- Ga4La in I4/mmm: GGA-PBEsol resistivity times mean free path, ρλ (along c) 29.13 10⁻¹⁶ Ω m²
- ordered MgSn0.5Si0.5N2 in I-42m, at 8 gigapascals: r2SCAN meta-GGA volume 12 Å³/atom
- AuNiSn in P4/nmm: r2SCAN meta-GGA density 11.99 g/cm³, mean distance to the nearest neighbour 2.676 Å, lattice constant a 4.081 Å, lattice constant c 6.228 Å, mean distance from the Au site to its 9 nearest neighbours 2.782 Å
- Br3SnTl in R-3: rVV10 hole mass (harmonic mean over directions) 0.685 m_e, shear modulus (Hill average) 1.20 GPa, Young's modulus (Hill average) 3.49 GPa, elastic constant C11 21.23 GPa, elastic constant C12 20.30 GPa
- ZrWMoN2 in Cc: SG4 volume 12 Å³/atom
- WTi2Si6 in C222: r2SCAN meta-GGA formation energy -0.5 eV/atom
- Ca3GeO in Imma: MACE-MPA-0+D3(BJ) (machine-learned potential) volume 21 Å³/atom; vs observed: Ca3GeO (Pm-3m): volume 21.14 Å³/atom (diffraction)
- CuHf2Ru in P4/mmm: GGA-PBEsol phonon-limited resistivity at 300 K 33 μΩ cm